Computed values

Within PET-OMAD-S (machine-learned potential), ordered Hf₀.₂₅Zr₀.₇₅N in P4/mmm is found to have a formation energy of -1.97 eV per atom. Ga substituting for Al (site 2 of 2) in TaCo₄Al₃ in I4/mmm (1 in 12) was studied in SevenNet-l3i5 (machine-learned potential), where its substitution energy equals 0.67 eV. Neutral Ga on the Ni site in NiGaAlO₄ in Imma (28-atom cell) was studied in r2SCAN (remark: not the ground state), where its mean outward shift of the defect site's first shell of neighbours equals -0.062 Å and its largest shift of a host atom equals 0.068 Å. P substituting for O (next to 6 Ba) in Ba₃NiO₄ in R3̄c (1 in 16) was studied in r2SCAN, where its net spin moment of the cell equals 9 μB and its largest spin moment on one atom equals 1.464 μB. Within PET-MAD-S 1.6 (machine-learned potential), Zr2Ge in I4/mcm (remark: without LO-TO splitting) is found to have a highest zone-center phonon of 240 cm⁻¹. Sb₄As₂Se₂S in C2/m was studied in LDA (remark: doubtful: it includes the strain energy of another functional's geometry), where its energy of mixing from Sb4As2Se3 and Sb4As2S3 in the C2/m structure equals -3.807 meV/atom. Within PBEsol, Au₄AlP₁₀ in R3m is found to have a density of states within about 0.4 eV of the Fermi level of 0.238 states/eV per atom. The (112̄0) face of AlGeP in P3m1 (3.9 Å film) was studied in LDA (remark: doubtful: it includes the strain energy of another functional's geometry), where its surface energy equals 0.94 J/m². Within r2SCAN, orthorhombic lanthanum gallate is found to have a calculated band gap of 4.39 eV. In experiments on it, the band gap is 4.4 eV. Within RS-DDH, O substituting for Cl (3-fold site) in Y₂NCl₃ in Pbcn (1 in 12) is found to have a calculated gap between filled and empty levels of 2.568 eV, a net spin moment of the cell of 1 μB and a largest spin moment on one atom of 0.556 μB. Within r²SCAN+rVV10, WMoSe₃Te in Pmm2 is found to have a lattice constant a of 3.363 Å, a lattice constant b of 13.47 Å and a lattice constant c of 5.816 Å. Within PBEsol, Sc substituting for Ca (next to 4 Ag and 4 Zn) in Ca₃Ag₂Zn in P4/mmm (1 in 12) is found to have a density of states within about 0.4 eV of the Fermi level of 0.673 states/eV per atom. Within HSE06, the (010) face of Ni₂SeTe₂ in P1̄ (10.6 Å film) is found to have a calculated band gap of 0.00 eV. A (010) thin film of LaIrAl (about 8 Å thick (on the ordered crystal's own axes), with In for the outermost Al) was studied in MS0, where its work function equals 3.43 eV. The (110) face of TaCo₈ in I4/mmm (10.6 Å film) was studied in EAM (force field), where its surface energy equals 1.89 J/m². The (010) face of gallium (Ga) in Cmcm (12.0 Å film) was studied in TM (remark: doubtful: it includes the strain energy of another functional's geometry), where its surface energy equals 0.92 J/m². Measurements on Ga (Cmce) find a mean surface energy of 0.77 J/m² (293 K). Within r2SCAN, N substituting for O (site 11 of 14) in La2Si2O7 in P1 (1 in 28) is found to have a net spin moment of the cell of 1 μB. ZrTaW2C4 in P-1 was studied in PBEsol, where its density of states within about 0.4 eV of the Fermi level equals 0.262 states/eV per atom. TiNb₂Zn₆ in P6/mmm was studied in OFR2, where its density of states within about 0.4 eV of the Fermi level equals 0.575 states/eV per atom. Within r²SCAN+rVV10, Pd substituting for Co (13-fold site) in Ti₅Co₃ in P4/mmm (1 in 12) is found to have a density of states within about 0.4 eV of the Fermi level of 0.767 states/eV per atom, a spin polarisation near the Fermi level of 16.42 %, a net spin moment of the cell of 7.418 μB and a largest spin moment on one atom of 1.423 μB. Within r2SCAN, the (100) surface of U2Ir2Sn in P4/mbm (7.6 Å film) (remark: doubtful: it includes the strain energy of another functional's geometry) is found to have a surface energy of 1.67 J/m². The (001) surface of Ba2Mg2Ga in C2/c (11.2 Å film) was studied in PBEsol, where its density of states within about 0.2 eV of the Fermi level equals 0.901 states/eV per atom. Within HSE06, neutral interstitial Br in YTlGeBr₆ in P312 (27-atom cell) is found to have a calculated widest gap near the Fermi level of 2.771 eV, a calculated gap between filled and empty levels of 0.692 eV, a net spin moment of the cell of 1 μB and a largest spin moment on one atom of 0.240 μB. The (101̄0) face of Sc₆ZnTe₂ in P6̄2m (6.7 Å film) was studied in r2SCAN, where its mean distance to the nearest neighbour equals 2.849 Å, its distance between the film's outermost nuclei equals 4.693 Å and its shortest distance between two atoms equals 2.708 Å.